Formula	Space group	System	Functional	Calculated Eg^dir [eV]	experimental value
trigonal LaO3Sc	P3m1, #156	constrained to the LaYO3 lattice	GGA-PBE	3.478	unstrained LaO3Sc (Pnma): band gap = 6.0 eV (onset of optical conductivity)
orthorhombic ordered GaAs0.5Sb0.5	Pmc2_1, #26	uniaxial [100] strain of +2%	mBJ	0.518	unstrained GaAs0.5Sb0.5 (alloy, F-43m): band gap = 0.81 eV